- BiHMgSr (space group P-3m1): DFT-r2SCAN density 5.23 g/cm^3, E$_{compound}$ − E$_{competing}$ phases 54 meV/atom, cohesion energy 2.71 eV/atom
- GeRb$_{2}$Se$_{4}$Sr (space group P2$_{1}$2$_{1}$2): DFT-HSE06 calculated band gap E$_{g}$ 2.70 eV
- KHCO$_{3}$ (space group P1): DFT-r2SCAN max. k_t² 17.1 %, maximum longitudinal piezoelectric strain coefficient 18.6 pC/N, maximum longitudinal piezoelectric stress coefficient 0.95 C/m², maximum longitudinal piezoelectric voltage coefficient 322.3 mV m/N, hydrostatic piezoelectric strain constant 10.2 pC/N, largest shear piezoelectric strain constant 32.3 pC/N
- CaCl$_{2}$ (space group Pbcn): r2SCAN+rVV10 mean atomic volume 27.2 Å3/atom [expt.: CaCl2 (Pnnm): volume 28.09 Å³/atom (diffraction)]
- GaO (space group Cmc21): r2SCAN+rVV10 calculated Kane parameter E$_{p}$ for the transition across the lowest direct bandgap 4.57 eV
- B$_{3}$N$_{3}$O$_{4}$Si$_{2}$ (space group P1), spin-paired calculation: DFT-r2SCAN mean atomic volume 11.3 Å3/atom
- AsF$_{5}$Tl$_{2}$ (space group Fmm2): DD-RSH-CAM with spin-orbit coupling calculated band gap E$_{g}$ 5.53 eV
- O$_{5}$V$_{2}$ (space group P2$_{1}$2$_{1}$2$_{1}$): DFT-r2SCAN ε$_{s}$ 18.0 [expt.: O5V2 (Pmmn): static permittivity 14]
- hP16-WB3 (space group P63/mmc): DFT-r2SCAN mean atomic volume 9.2 Å3/atom
- Ca$_{2}$Pd$_{2}$Zn (space group Immm): DFT-PBEsol enthalpy of formation -0.67 eV/atom
- Li$_{5}$Pt$_{3}$Sb$_{3}$ (space group I-4m2): DFT-r2SCAN enthalpy of formation -0.72 eV/atom
- NaAlSiO4 (space group P1): r2SCAN+rVV10 mean atomic volume 13.7 Å3/atom [expt.: NaAlSiO4 (P32): volume 13.44 Å³/atom (300 K, diffraction)]
- BiS$_{2}$Tl (space group P-6m2): optB86b-vdW density 7.32 g/cm^3
- Y5GaAl2Si7 (space group P-6m2): DFT-r2SCAN density 4.31 g/cm^3, E$_{compound}$ − E$_{competing}$ phases 52 meV/atom, cohesion energy 4.84 eV/atom, density of states at the Fermi level 0.46 per eV per atom
- GeNa$_{2}$S$_{4}$Zn (space group C2/c): DFT-r2SCAN enthalpy of formation -0.97 eV/atom
- wurtzite CdTe (space group P63mc): r2SCAN+rVV10 net magnetic moment μ 0.00 μB per atom
- beta-B$_{4}$O$_{7}$Sn: DFT-HSE06 calculated band gap E$_{g}$ 4.79 eV
- IOY (space group P4/nmm): DFT-HSE06 calculated min. direct gap 4.81 eV
- CoLa$_{3}$ (space group P-6m2): r2SCAN+rVV10 calculated band gap E$_{g}$ 0.00 eV [expt.: CoLa3 (Pnma): band gap 0 eV (a metal, no gap)]
- infinite-layer FeO$_{2}$Sr: DFT-HSE06 calculated band gap E$_{g}$ 1.66 eV
- BrCl$_{2}$GeK (space group Pna2$_{1}$): DFT-r2SCAN enthalpy of formation -1.36 eV/atom
- Lu$_{2}$S$_{3}$ (space group Pnma): r2SCAN+rVV10 ε$_{s}$ 17.0
- Ca$_{2}$O$_{4}$Ti (space group Pmc2$_{1}$): DFT-r2SCAN ε$_{∞}$ (r2SCAN) 4.61
- W₂HgPS₃ (space group P6̄m2): DFT-HSE06 calculated min. direct gap 1.31 eV, density 6.20 g/cm^3, E$_{compound}$ − E$_{competing}$ phases 35 meV/atom